GdRhIn₂ in Cmcm, orthorhombic by r2SCAN -> G 31 GPa, elastic modulus 84 GPa
Al₂GeS in I4̄2d, tetragonal by r2SCAN -> crystallographic density Dx 3.01 g/cm^3, formation energy ΔEcp relative to the most competing phases 41 meV atom⁻¹, atomization energy per atom 4.01 eV per atom
Y₄In₂O in P2₁/m, monoclinic, (001)-oriented surface by r2SCAN -> work function 3.65 eV
Ti2MoZn in P4/mmm by r2SCAN -> G 37 GPa, elastic modulus 103 GPa
Lu8Y7MoO24 in P-3m1 by r2SCAN0 -> crystallographic density Dx 7.25 g/cm^3, formation energy ΔEcp relative to the most competing phases 111 meV atom⁻¹
Mg₂In₄Sn₂As₈H in Cm, monoclinic, ISPIN = 1 by r2SCAN -> formation energy per atom -0.26 eV per atom
ZrTi₃Ge₂ in I4mm, tetragonal, (110)-oriented surface by r2SCAN -> work function 4.17 eV
Ba₇B₄S₁₃ in C2/c, monoclinic, interstitial silver by r2SCAN+rVV10 (remark: may include the filling of a band) -> Eb of one added Ag atom -1.73 eV
Ba2V3O9 in Cc by r2SCAN+U -> bulk modulus K 84 GPa
LaNiZn in P6̄2m, hexagonal by r2SCAN -> G 24 GPa, elastic modulus 65 GPa
NbPdGe in Pnma, orthorhombic, (210)-oriented surface by r2SCAN -> work function 4.64 eV
BeGa₂S₄ in I4̄, tetragonal by PBEsol -> calculated band gap Eg 2.67 eV
Sr₂₂Nb₁₀O₄₇ in P1, triclinic by HSE06 -> calculated band gap Eg 4.14 eV
titanium monosulfide in Fm3̄m, cubic by r2SCAN -> largest atomic magnetic moment 1.11 μ_B, saturation magnetization 0.00 T, Fermi-level spin polarization magnitude 0.00 %, FM stabilisation energy against the most favourable competing order -63.4 meV per magnetic atom
In₄AsP₃ in Amm2, orthorhombic, neutral indium monovacancy by r2SCAN -> change in net magnetic moment per vacancy 2.18 μ_B
Y₃GaO₆ in Cmc2₁, orthorhombic, (010)-oriented surface by the study of adsorption in HSE06 (starting from r2SCAN's structures) -> E_ads of OH (HSE06) 0.33 eV
Ag₃Ge₅P₆ in I4̄3m, cubic, interstitial chlorine by a hydrogen-like model (on r2SCAN's band mass) (remark: a hydrogen-like estimate) -> donor ionization energy ΔED from the conduction band edge 0.01 eV, ionisation energy of the defect's deepest level with respect to the closer band edge 0.01 eV
Ni₃Pt₄ in R3, rhombohedral by r2SCAN -> G 70 GPa, elastic modulus 189 GPa
orthorhombic calcium fluoride by DD-r2SCANH -> calculated band gap Eg 13.26 eV [expt.: CaF2 (Fm-3m): band gap = 11.8 eV]
SnGe₂O₆ in C2/c, monoclinic by r2SCAN -> average volume per atom 13.3 Å³ per atom
NaNbN2 in R-3m by r2SCAN -> magnetization M 0.00 μB per atom
Ni₃Mo₂O₈(SeO₃) in P1̄, triclinic by r2SCAN+U -> average volume per atom 11.8 Å³ per atom [expt.: volume = 11.78 Å³/atom (293 K, diffraction)]
Sc2MgHg in Fm-3m by r2SCAN -> average volume per atom 21.8 Å³ per atom
NaYI₄ in P2/c, monoclinic by r2SCAN -> formation energy per atom -1.59 eV per atom